Simulation summary

Cu3SrGe4O12 (Im-3, cubic), lattice parameters set to SrCu3Sn4O12 values / PBEsol / magnetic moment 0.15 μ_B/atom
Ta5Sc (C2/m, monoclinic) / HISS / electronic density of states near the Fermi level (within about 0.2 eV) 0.925 states/eV per atom
GaMn2S4 (Fd-3m, cubic) / HSE06 (remark: not the ground state) / E_form -0.87 eV per atom
Al2Cu4NbTi (P4/mmm, tetragonal), +1% (001) biaxial strain / r2SCAN / electronic density of states near the Fermi level (within about 0.4 eV) 0.507 states/eV per atom / spin polarization near the Fermi level 4.66 % / maximum site-projected spin moment 0.728 μ_B / average in-plane stress (σxx + σyy)/2 (tensile > 0) 1.456 GPa
CF5NS2 (P-1, triclinic), +1% (100) biaxial strain / HSE06+D3 / cell volume per atom 15.8 Å³ per atom; vs measured: unstrained CF5NS2 (P-1): volume = 15.72 Å³/atom (diffraction)
ZnPtTaLi (F-43m, cubic) / RPA@r²SCAN / E_form -0.46 eV per atom
SnNiMn (F-43m, cubic) / PBEsol / softest optical mode frequency at q = 0 (negative if unstable) 184.5 cm⁻¹
In2Al3NSb4 (R3m) / WC (remark: doubtful: it includes the strain energy of another functional's geometry) / E_form 0.03 eV per atom
2H-WTe2 (P63/mmc), -1.5% uniaxial strain along [11-20] / HSE06 (remark: doubtful) / photon energy at which the absorption coefficient reaches 10 μm⁻¹ 1.766 eV
C6H4Br2S (P21/c, monoclinic), at a pressure of 0.5 GPa / LDA (remark: doubtful) / average electron effective mass 5.23 m_0
MoAl6O12 (R-3, rhombohedral) / PBEsol (remark: doubtful) / average electron effective mass 6.12 m_0
VNbSc2O8 (I-4m2, tetragonal) / MACE-MPA-0 (machine-learned potential) (remark: without LO-TO splitting) / highest-frequency Γ mode without LO–TO splitting 910 cm⁻¹
In5MgO8 (F-43m, cubic) / r2SCAN / electronic density of states near the Fermi level (within about 0.4 eV) 0.077 states/eV per atom
C16H16N2S4 (P-1), at 2 GPa / DD-RSH-CAM / calculated band gap Eg 3.94 eV
NiFe3Co4 (P-4m2, tetragonal), at a pressure of 6 GPa / PBEsol (remark: doubtful) / magnetocrystalline anisotropy per atom (positive favours an easy axis over an easy plane) -0.025 meV/atom / MAE per unit volume (positive for easy-axis anisotropy) -0.377 MJ/m³
Zn3Ga2RuSc3 (P-62m, hexagonal) / r²SCAN+SOC / E_form -0.48 eV per atom